Calculated properties

BeS₂Te₂Zn₃ (space group C2) by PBEsol => effective mass of electrons 0.16 m₀
Ga₂SSe₂ (space group Cm) by r2SCAN+D3(BJ) => mass density 4.935 g/cc, average nearest-neighbor distance 2.377 Å, cell parameter a 19.21 Å, lattice constant b 3.753 Å, unit-cell edge length c 6.153 Å, conventional unit cell angle β 91.36 deg
B8 AlAs, +2% axial strain in the [0001] direction by AM05 => average DOS within approximately ±0.2 eV of the Fermi level 0.230 states/eV per atom, Fermi-surface average of v_F 6.168 10⁵ m/s, axial stress under uniaxial loading (tensile positive) 2.116 GPa
Ca2Al2Se5 (space group Ima2) by LDA => formation energy per atom -1.32 eV per atom
Na2TlTaSe4 (space group I-42m) by DD-r2SCANH => calculated bandgap energy 3.03 eV
CsH₂RbS₂ (space group Pm), biaxially strained by +1.5% in the (100) plane, cell otherwise fixed by PET-OMat-S (machine-learned potential) => minimum optical phonon frequency ω_min at the Γ point (imaginary modes negative) 36.00 cm^-1
intermetallic Nb₂Ni (space group Fmmm) by PBEsol+DMFT => largest long-lived d-shell local moment in the paramagnetic state 0.110 μ_B, largest instantaneous d-shell moment m_inst 1.741 μ_B, quasiparticle mass enhancement 1/Z 1.204
Mg2ZnCdS4 (space group I-4) by r2SCAN => ⟨ε_∞⟩ 4.515, direction-averaged n(0) 2.125, optical birefringence (extraordinary minus ordinary) 0.010
Sc2H2IBr3 (space group P3m1) by optB88-vdW => volume 20.6 Å^3/atom
La₄O₄Se₃ (space group Amm2) by HSE06 => calculated min. direct gap 2.105 eV; vs lab value: band gap 1.9 eV (powder, diffuse reflectance)
Li2SnGeSe3S (space group Cm), -0.8% biaxial strain in the (100) plane by PBEsol => minimum optical phonon frequency ω_min at the Γ point (imaginary modes negative) 49.97 cm^-1, ⟨ε_∞⟩ 9.367, direction-averaged n(0) 3.061
CaIn₂P₂ (calcium indium phosphide) (space group R3̄m) by r2SCAN => mass density 4.428 g/cc, average nearest-neighbor distance 2.686 Å, cell parameter a 4.054 Å, unit-cell edge length c 26.22 Å, average nearest-neighbor distance at the 6-coordinate Ca site 2.951 Å
LuCo2Ge2 (space group Fmmm) by PET-OMat-S (machine-learned potential) => volume 15.4 Å^3/atom
SrCa₂In₂As₄ (strontium calcium indium arsenide) (space group C2/m) by r2SCAN => effective mass of electrons 0.32 m₀
α-Sn by SG4 => volume 34.8 Å^3/atom; vs lab value: volume 34.19 Å³/atom (diffraction)
Pb3S2Se (space group C2/c) by PBEsol => minimum optical phonon frequency ω_min at the Γ point (imaginary modes negative) 38.43 cm^-1
Hg2TeSe (space group Pmn21) by BEEF-vdW => highest zone-center phonon frequency of the computed cell 160.0 cm^-1, E_mix (ref. HgSe and HgTe, both Pnma) 9.145 meV per atom
Mo (space group Im3̄m), biaxially strained by +1.6% in the (111) plane, cell otherwise fixed by OFR2 => basal-plane ρλ 6.282 10⁻¹⁶ Ω m², ρ_0 × λ (∥ c) 6.348 10⁻¹⁶ Ω m², ΔE vs. the undeformed cell 14.27 meV per atom, average in-plane normal stress (+ tensile, − compressive) 9.297 GPa
Al₆CoNi₂PtRu₂ (space group I4mm) by HSE06 => average DOS within approximately ±0.4 eV of the Fermi level 0.216 states/eV per atom, spin polarisation near the Fermi level 6.95 %, maximum spin magnetic moment on a single atom 1.540 μ_B, E_mix (ref. RuPtNiAl₃ and RuCoNiAl₃, both P4mm) -57.55 meV per atom
La₂IrGaSb (lanthanum iridium gallium antimonide) (space group P4/mmm) by PBEsol => B_0 73 GPa
Ge₅SiSn₂ (space group R3m) by MS-B86bl (remark: doubtful: it includes the strain energy of another functional's geometry) => formation energy per atom 0.12 eV per atom
AlTe (aluminum telluride) (space group Fm3̄m) by LDA => average DOS within approximately ±0.4 eV of the Fermi level 0.371 states/eV per atom
intermetallic Ti₂MnVPt₄ (space group Cmmm) by MS-B86bl => net spin moment 0.75 Bohr magnetons per atom
MgCdS₂ (magnesium cadmium sulfide) (space group R3m), -0.75% (0001) biaxial strain by LDA => ΔE vs. the undeformed cell 0.956 meV per atom, average in-plane normal stress (+ tensile, − compressive) -0.802 GPa